| crystal | symmetry | functional | volume [Å³ per atom] | observed |
|---|---|---|---|---|
| monoclinic ordered Hf0.5Ti0.5S0.5SeTe0.5 | Pm, No. 6 | r2SCAN+D3(BJ) | 24.6 | - |
| Cr2Mn | P-3m1 | DFT (PBEsol) | 10.9 | - |
| monoclinic O4 Sc1 Ta1 | P2_1, No. 4 | r2SCAN meta-GGA | 10.9 | - |
| triclinic Nb2 Ni1 S4 | P-1, No. 2 | DFT (PBEsol) | 15.8 | - |
| orthorhombic Ag2 Sn1 Te4 Ti1 | Fmm2, No. 42 | r2SCAN+D3(BJ) | 32.7 | - |
| cubic Ge1 Pt1 Rh1 | F-43m, No. 216 | vdW-DF2 | 17.9 | - |
| NaCl-type SrS | - | r2SCAN+D3(BJ)-ATM | 27.2 | volume = 27.27 Å³/atom (diffraction) |
| Ga-III | I4/mmm, No. 139 | MACE-MPA-0 (machine-learned potential) | 18.8 | Ga (Cmcm): volume = 18.63 Å³/atom (220 K, diffraction) |